DFT results

## TlAlPAs (space group P3m1, no. 156)
DFT-HSE06 results
theoretical smallest direct gap: 0.321 eV

## strontium dichloride (SrCl2) (space group I4_1/amd, no. 141)
DFT-PBEsol results
density: 2.413 g/cm³
mean distance to the nearest neighbour: 2.863 Å
lattice constant a: 5.602 Å
lattice constant c: 13.90 Å
shortest distance from Sr to another atom: 2.863 Å
experiment: SrCl2 (cubic, Fm-3m): density = 3.05 g/cm³

## ordered Mg0.5Zn0.5O (space group P-4m2, no. 115), -2.4% isotropic strain within the (110) plane
PBE+D3(BJ) results
theoretical smallest direct gap: 1.941 eV
experiment: Mg0.5Zn0.5O (alloy, P63mc): band gap = 4.5 eV (film)

## ordered Ga0.5Al0.5As0.5Sb0.5 (space group R3m, no. 160)
rVV10 results
density: 4.452 g/cm³
mean distance to the nearest neighbour: 2.554 Å
lattice constant a: 4.264 Å
lattice constant c: 20.85 Å
mean distance from the As site to its 4 nearest neighbours: 2.561 Å

## VNbN2 (space group P-6m2)
optB88-vdW results
volume: 10.0 Å³ per atom

## ordered Ta0.5Nb0.5Sb (space group Imm2, no. 44)
DFT-PBE results
volume: 21.4 Å³ per atom

## Cu2ZnSnO4 (space group P4mm)
r2SCAN+D3(BJ) results
formation energy: -0.88 eV per atom

## Sn3Ge3N8 (space group C2)
HSE06@PBE results
theoretical band gap: 1.81 eV

## Cs2PbSnBr5Cl (space group Amm2, no. 38)
HSE06@PBE results
theoretical smallest direct gap: 1.265 eV

## CaIn (space group Pm-3m)
DFT-PBEsol results
Poisson's ratio (Hill average): 0.250
longitudinal speed of sound in a polycrystal: 3.829 km/s
transverse speed of sound in a polycrystal: 2.211 km/s
elastic Debye temperature: 242.6 K

## Ag3Se2 (space group P-421m), on the lattice of Cu3Se2
DFT-PBE results
density of states within about 0.2 eV of the Fermi level: 0.634 states/eV per atom

## ordered W0.5Mo0.5N (space group Pmm2, no. 25), -2% axial strain in the [100] direction
DFT-PBEsol results
remark: doubtful: the average over energy may be far from the value at the Fermi level itself, and can even change the other way
density of states within about 0.2 eV of the Fermi level: 0.506 states/eV per atom